First-principles data

At the PW91 level, TiMo₄ (R3̄m, #166) (under 4 GPa pressure) shows a density of states within about 0.2 eV of the Fermi level of 0.895 states/eV per atom.
At the DFT (PBEsol) level, Fe4CoPtNi4 (Pm) (+4.5% biaxial strain in the (001) plane) shows a density of states within about 0.2 eV of the Fermi level of 0.992 states/eV per atom, a spin polarisation near the Fermi level of -62.62 % and a largest spin moment on one atom of 2.852 μB.
According to DFT (PBE), LuSc₂N₃ (P3̄m1, #164) has a density of states within about 0.2 eV of the Fermi level of 0.017 states/eV per atom.
At the DFT (LDA) level, B2 AuZn (Pm-3m) shows a density of states within about 0.2 eV of the Fermi level of 0.216 states/eV per atom.
At the r²SCAN+D3(BJ) level, VSnS₂Se₂ (P3m1, #156) (+1.6% (0001) biaxial strain, out-of-plane dimension fixed) shows a density of states within about 0.2 eV of the Fermi level of 0.344 states/eV per atom, a spin polarisation near the Fermi level of 79.46 %, a largest spin moment on one atom of 1.434 μB, an energy relative to the unstrained cell of 4.776 meV/atom and a mean in-plane stress, positive in tension of 2.179 GPa.
According to DFT (PBE), HfZr4N5 (I4/m) (+3.6% biaxial strain in the (100) plane, other dimensions held) has a density of states within about 0.2 eV of the Fermi level of 0.359 states/eV per atom, an energy relative to the unstrained cell of 52.62 meV/atom and a mean in-plane stress, positive in tension of 18.01 GPa.
According to WC, C15 HfZn2 (Fd-3m) has a density of states within about 0.2 eV of the Fermi level of 1.164 states/eV per atom.
According to DFT (PBEsol), TiWN₂ (R3̄m, #166) (under 1.5 GPa pressure) has a density of states within about 0.2 eV of the Fermi level of 0.506 states/eV per atom and a mean Fermi velocity of 6.314 10⁵ m/s.
At the DFT (PBEsol) level, BiFeO₃ (bismuth ferrite) (R3m, #160) shows a density of states within about 0.2 eV of the Fermi level of 0.564 states/eV per atom, a spin polarisation near the Fermi level of -58.68 % and a largest spin moment on one atom of 2.684 μB. Experimentally, BiFeO3 (rhombohedrally distorted perovskite, R3c) has an ordered moment of 4.11 μB (single crystal, for Fe).
At the revPBE level, SnZnO2 (P-6m2) (on the lattice of CuZnO2) shows a density of states within about 0.2 eV of the Fermi level of 0.209 states/eV per atom and a mean Fermi velocity of 5.212 10⁵ m/s.
At the DFT (PBE) level, TaC (tantalum carbide) (Fm3̄m, #225) (in the VC lattice) shows a density of states within about 0.2 eV of the Fermi level of 0.253 states/eV per atom and a mean Fermi velocity of 11.13 10⁵ m/s.
At the WC level, HfTiCN (P4/mmm, #123) (in the HfZrCN lattice) shows a density of states within about 0.2 eV of the Fermi level of 0.322 states/eV per atom and a mean Fermi velocity of 6.252 10⁵ m/s.
At the DFT (LDA) level, NiTiSb (F-43m) shows a density of states within about 0.2 eV of the Fermi level of 1.233 states/eV per atom and a mean Fermi velocity of 2.289 10⁵ m/s.
According to DFT (PBE), CaCu5-type LaCo₅ (under biaxial strain of -1% in the (0001) plane) has a density of states within about 0.2 eV of the Fermi level of 1.636 states/eV per atom, a spin polarisation near the Fermi level of -80.84 %, a largest spin moment on one atom of 1.482 μB, an energy relative to the unstrained cell of 1.425 meV/atom and a mean in-plane stress, positive in tension of -1.662 GPa. In the lab, unstrained LaCo5 (P6/mmm) shows an ordered moment of 1.76 μB (for Co, 293 K, time-of-flight neutron powder diffraction).
According to DFT (r2SCAN), HfNi2Si2 (I4/mmm) (+1.6% biaxial strain in the (001) plane) has a density of states within about 0.2 eV of the Fermi level of 0.456 states/eV per atom, an energy relative to the unstrained cell of 4.851 meV/atom and a mean in-plane stress, positive in tension of 3.616 GPa.
At the DFT (PBE) level, HfTa₃C₄ (Pm3̄m, #221) (under biaxial strain of +3% in the (111) plane) shows a density of states within about 0.2 eV of the Fermi level of 0.296 states/eV per atom, an energy relative to the unstrained cell of 36.15 meV/atom and a mean in-plane stress, positive in tension of 16.29 GPa.
At the DFT (PBE) level, fluorite-type scandium dihydride (Fm3̄m, #225) shows a density of states within about 0.2 eV of the Fermi level of 0.241 states/eV per atom and a mean Fermi velocity of 5.495 10⁵ m/s.
At the r²SCAN+rVV10 level, Fe6GaBi (P-6m2) shows a density of states within about 0.2 eV of the Fermi level of 0.532 states/eV per atom, a spin polarisation near the Fermi level of -38.03 % and a largest spin moment on one atom of 2.746 μB.
According to optB86b-vdW, AgCuAl₂ (Pmmm, #47) (in the AgCuIn₂ lattice) has a density of states within about 0.2 eV of the Fermi level of 0.360 states/eV per atom and a mean Fermi velocity of 9.159 10⁵ m/s.
According to DFT (r2SCAN), Pd₄GeSi₃ (Pm, #6) has a density of states within about 0.2 eV of the Fermi level of 0.239 states/eV per atom.
According to DFT (PBEsol), CdHgO₂ (P4/mmm, #123) (under biaxial strain of +3% in the (001) plane) has a density of states within about 0.2 eV of the Fermi level of 0.154 states/eV per atom and a mean Fermi velocity of 4.067 10⁵ m/s.
According to DFT (r2SCAN), CdZn₉ (Amm2, #38) (under 7.5 GPa pressure) has a density of states within about 0.2 eV of the Fermi level of 0.203 states/eV per atom.
According to DFT (PBEsol), RuCoAl₂ (Fm3̄m, #225) (remark: doubtful) has a density of states within about 0.2 eV of the Fermi level of 0.523 states/eV per atom.
According to DFT (PBE), HfTiB₂ (P2₁/m, #11) (under biaxial strain of -0.5% in the (001) plane) has a density of states within about 0.2 eV of the Fermi level of 0.505 states/eV per atom, an energy relative to the unstrained cell of 1.015 meV/atom and a mean in-plane stress, positive in tension of -2.278 GPa.